## Sc6Zn7 [R-3m]
GGA-PBEsol results
elastic constant C33: 120.8 GPa
elastic constant C44: 36.13 GPa
Poisson's ratio (Hill average): 0.315
longitudinal speed of sound in a polycrystal: 4.858 km/s
transverse speed of sound in a polycrystal: 2.523 km/s
elastic Debye temperature: 323.1 K

## TiNb4 [I4/m]
r²SCAN results
density: 7.813 g/cm³
mean distance to the nearest neighbour: 2.812 Å
lattice constant a: 7.349 Å
lattice constant c: 3.301 Å
mean distance from the Nb site to its 8 nearest neighbours: 2.842 Å

## Ir2CoPdSi2 [P3m1]
SOGGA results
volume: 12.8 Å³ per atom

## TaNbCo2Ag4 [P-4m2]
OFR2 results
calculated band gap: 0.00 eV

## MnPt2Ga [Fm-3m]
LDA+SOC results
density of states within about 0.2 eV of the Fermi level: 0.579 states/eV per atom
largest spin moment on one atom: 3.562 μB
largest orbital moment on one atom, in size: 0.033 μB

## BiP [R3m], at 0.5 GPa
HSE results
remark: doubtful
calculated smallest direct gap: 0.411 eV

## Mn3Co2Ni7 [Pmmm]
GGA-PBEsol results
lattice constant a: 3.466 Å
lattice constant b: 3.505 Å
lattice constant c: 10.52 Å
density: 9.018 g/cm³
mean distance to the nearest neighbour: 2.459 Å
shortest distance from Mn to its first shell of neighbours: 2.450 Å

## TiSi2O6 [C2], +2.4% uniaxial strain along [010]
HSE results
calculated smallest direct gap: 6.092 eV

## LiAlC4N4 [P-43m]
GGA-PBEsol results
shear modulus (Hill average): 3.10 GPa
Young's modulus (Hill average): 8.93 GPa
elastic constant C11: 27.36 GPa
elastic constant C12: 24.11 GPa
elastic constant C44: 4.77 GPa

## cadmium pyroniobate (Cd2Nb2O7) [C2/m]
r²SCAN results
volume: 15.5 Å³ per atom
experimental value: Cd2Nb2O7 (Fd-3m): volume 12.67 Å³/atom (diffraction)

## Ti3Ga [I4/mmm], +3% biaxial strain in the (001) plane
r²SCAN results
strain normal to the (001) plane: -2.698 %

## Ni3Fe2Co [Cm]
MACE-MPA-0 (machine-learned potential) results
volume: 11.3 Å³ per atom

## YRh2Al2 [I4/mmm]
MACE-MPA-0 (machine-learned potential) results
bulk modulus: 113 GPa

## Ca2Ti2SnO8 [C2/m], +3% uniaxial strain along [001]
GGA-PBEsol results
remark: doubtful
electron effective mass: 2.02 electron masses

## C14H4Te12 [P-1]
HSE06+D3(BJ) results
remark: doubtful: it includes the strain energy of another functional's geometry
formation energy: 0.71 eV per atom

## C4H16Cl4FeN2 [P2_1/c], at 1 GPa
LDA+U results
magnetic moment: 0.15 μB per atom